Simulation summary

Formula, Space group, System, Method, Result, expt.
LiAlTeSe, Pna21, -, HSE06+D3, magnetic moment per atom 0.00 μB per atom, -
LaZrAs, P4/nmm, (001) surface, DFT (r2SCAN), workfunction 2.59 eV, -
MgHf2TiN4, P3121, -, DFT (r2SCAN), ρ_calc 9.37 g/cm^3; decomposition energy ΔEd (compound minus competing phases) 21 meV/atom; cohesive energy Ec 6.58 eV per atom; electronic DOS g(EF) 0.24 per eV per atom, -
BaMoO3, P4/mmm, -, r²SCAN+U, G 97 GPa; Young's modulus of elasticity 244 GPa, "BaMoO3 (cubic perovskite, Pm-3m): shear modulus = 94 GPa"
NaMgSiTeSe2, C2/m, -, hybrid DFT (HSE06), calculated direct band gap 3.27 eV; calculated band gap with SOC 2.99 eV, -
SnNbS2, R-3m, -, r²SCAN+rVV10, bulk modulus B 73 GPa, -
YSc4SbAs4, I4/m, -, DFT (PBEsol), heat of formation -1.32 eV per atom, -
InSbO4, P21/c, (10-1) surface, DFT (r2SCAN), surface energy γ 1.31 J/m², -
Ba2CdMnO4, P3121, (0001) surface, r²SCAN+U, ionization energy 3.50 eV, -
RhPSe, P213, -, r²SCAN+rVV10, ρ_calc 7.21 g/cm^3; decomposition energy ΔEd (compound minus competing phases) 19 meV/atom; cohesive energy Ec 4.78 eV per atom, "density = 7.26 g/cm³ (pyrite type, 298 K, ordered, X-ray density)"
HfS, Fm-3m, -, DFT (r2SCAN), bulk modulus B 156 GPa, -
Ca14Ti13H2O39, Pm, neutral V(Ti), DFT (r2SCAN), total magnetic moment change ΔM upon vacancy formation 0.00 μB, -
Rb2Si3O7, R-3m, -, DFT (r2SCAN), heat of formation -2.71 eV per atom, -
TaI2Cl2, Immm, -, r²SCAN+rVV10, calculated band gap 1.35 eV, -
BeS, R3m, -, DFT (r2SCAN), G 69 GPa; Young's modulus of elasticity 168 GPa, -
B1 AgF, -, -, DFT (r2SCAN), atomic volume 14.9 Å³/atom, volume = 14.89 Å³/atom (diffraction)